{"formula": "ScCrO3", "sg": "Pnma", "xc": "LDA", "remark": "not the ground state", "maximum atom-resolved spin moment [μB]": 2.898, "measured": "ordered moment 2.7 μB (for Cr, 1.5 K, neutron powder diffraction)"}